Compound & Space group & Case & Method & Computed bandgap energy [eV] & expt. \\
\hline
Ca2CuO2Cl & R-3m & - & DFT-r2SCAN & 3.17 & - \\
Ge$_2$Sb$_2$Te$_2$Se$_3$ & P$\bar{3}$m1 & - & HSE06 with spin-orbit coupling & 0.26 & Ge2Sb2Te2Se3 (alloy, R-3m): band gap 0.7 eV (film, FTIR reflectance and ellipsometry) \\
LuRh$_4$Zn$_3$ & Cmmm & - & DFT-r2SCAN & 0.00 & - \\
HfReSi & P-62m & - & DFT-r2SCAN & 0.00 & - \\
CsCdAs & P6$_3$/mmc & start: r²SCAN & GW (G0W0 from r²SCAN) & 0.45 & - \\
AuCl & Cmcm & - & DFT-HSE06 & 2.85 & - \\
Ca(OH)Cl & P6$_3$mc & - & DFT-r2SCAN & 6.12 & - \\
Cs$_3$PdH$_5$ & P4/mbm & - & DFT-HSE06 & 2.99 & - \\